DFT results

Compound; Symmetry; experiment; Method; Volume [Å³ per atom]
alpha-Mg3Bi2; P-3m1; -; RPBE; 29.5
Na2ZnGe2S6; Cc; volume = 22.68 Å³/atom (293 K, diffraction); vdW-DF3-opt2; 22.9
Ca12Al14O33; I-4; -; rev-vdW-DF2; 14.7
FeSi-type OsSi; P213; volume = 13.22 Å³/atom (diffraction); vdW-DF-cx; 13.5
Re4Si7; Cm; -; RPBE; 14.1
marcasite FeTe2; -; volume = 21.44 Å³/atom (diffraction); r²SCAN+rVV10; 20.9
trirutile NiTa2O6; -; volume = 11.33 Å³/atom (diffraction); PBEsol; 11.2
Na3Sn2ClF6; R-3c; -; vdW-DF-cx; 17.3
RbTbSe2; R-3m; volume = 30.37 Å³/atom (153 K, diffraction); PBEsol; 29.8
Ag2GeS3; Cmc21; volume = 22.06 Å³/atom (diffraction); optB88-vdW; 22.8
bcc W; -; volume = 15.85 Å³/atom (diffraction); r²SCAN+D3; 15.8
SnF4; I4/mmm; volume = 13.01 Å³/atom (diffraction); revPBE+D3; 14.4